Simulation summary

Na3AsS4 [P-43m] by SevenNet-l3i5 (machine-learned potential) => formation energy -0.7 eV/atom
Li2ZnNbO4 [P-6m2] by PET-OMat-S (machine-learned potential) => C44 62.17 GPa
MgZnO2 [P3m1], +1.5% biaxial strain in the (0001) plane, other dimensions held by DFT (LDA) (remark: without LO-TO splitting) => highest optical phonon frequency at Γ 529 cm-1
cubic PbVO3 by revPBE (remark: doubtful) => net magnetization 0.1 Bohr magnetons per atom
NbV3O8 [P2/m], +2.4% shear strain between [100] and [010] by MACE-MPA-0 (machine-learned potential) => energy relative to the unstrained structure 1.563 meV/atom, shearing stress (τ) 1.891 GPa
ordered CsSn0.5Ge0.5Br3 [P4/mmm] by PET-MAD-S 1.6 (machine-learned potential) => C44 8.09 GPa, polycrystalline Poisson's ratio ν (Hill average) 0.280, longitudinal sound speed in the polycrystalline material 2.981 km s⁻¹, vt (polycrystal) 1.649 km s⁻¹, θD from the mean sound velocity 164.3 K
TiNbSi4 [Pmma], -4.5% biaxial strain in the (001) plane by PET-OMat-S (machine-learned potential) => average volume per atom 14 Å³/atom
rock-salt CaS [Fm-3m], -1.2% biaxial strain in the (111) plane by DFT-PBE => ε(0) 12 [experiment: unstrained CaS (Fm-3m): static permittivity 9.3]
w-BN [P6_3mc], -1.5% biaxial strain in the (0001) plane by DFT-PBE (remark: without LO-TO splitting) => highest optical phonon frequency at Γ 1129 cm-1 [experiment: unstrained BN (hexagonal, AA' stacking, P63/mmc): highest zone-centre phonon 1367 cm⁻¹ (infrared spectroscopy)]
ordered Ba0.5Sr0.5TiO3 [P4mm], -0.8% uniaxial strain along [110] by revPBE => calculated min. direct gap 2.258 eV [experiment: Ba0.5Sr0.5TiO3 (alloy, Pm-3m): smallest direct gap 3.96 eV (film, optical transmittance)]
ordered Sn1.5Ge1.5N4 [R-3m] by DFT-PBEsol => average volume per atom 12 Å³/atom
Y2Zn17 [R-3m], +2.4% uniaxial strain along [0001] by DFT-PBEsol => mean ε_trans -0.457 %